DFT results

With DFT-LDA, we obtain for intermetallic VNi<sub>2</sub>Ga (#123) a cell volume per atom of 11 Å^3/atom. Experimentally, VNi2Ga (Fm-3m) has a volume of 12.23 Å³/atom (diffraction).

With PET-OMat-S (machine-learned potential), we obtain for Na<sub>2</sub>Mg<sub>2</sub>AsBi (#99) a cell volume per atom of 27 Å^3/atom.